Simulation summary

MACE-MPA-0 (machine-learned potential) predicts that BaSiO3 (P2_12_12_1, No. 19) has a cell volume per atom of 16.8 Å³/atom.
PET-OMAD-S (machine-learned potential) gives SrAgIn (Imm2) (-0.75% biaxial strain in the (001) plane) a cell volume per atom of 26.4 Å³/atom.
PET-OMAD-S (machine-learned potential) predicts that MgMoO4 (Cmcm, No. 63) has a cell volume per atom of 13.1 Å³/atom. When MgMoO4 (C2/m) is measured, the volume is 13.23 Å³/atom (293 K, diffraction).
SevenNet-0 (machine-learned potential) gives In5AlN6 (R3, No. 146) a cell volume per atom of 15.1 Å³/atom.
PET-OMAD-S (machine-learned potential) predicts that Pd3Pt5 (Amm2, No. 38) has a cell volume per atom of 14.9 Å³/atom.
TPSS predicts that Rb2AuCl (R-3m, No. 166) has a cell volume per atom of 41.8 Å³/atom.
HSE06 hybrid DFT predicts that TlInZnSiTe4 (I222, No. 23) (+1% uniaxial deformation along [100]) has a cell volume per atom of 31.1 Å³/atom.
DFT (PBEsol) gives AgAlSe2 (P3m1, No. 156) (+1.5% uniaxial deformation along [1-100]) a cell volume per atom of 21.0 Å³/atom. As measured, unstrained AgAlSe2 (I-42d) has a volume of 23.83 Å³/atom (diffraction).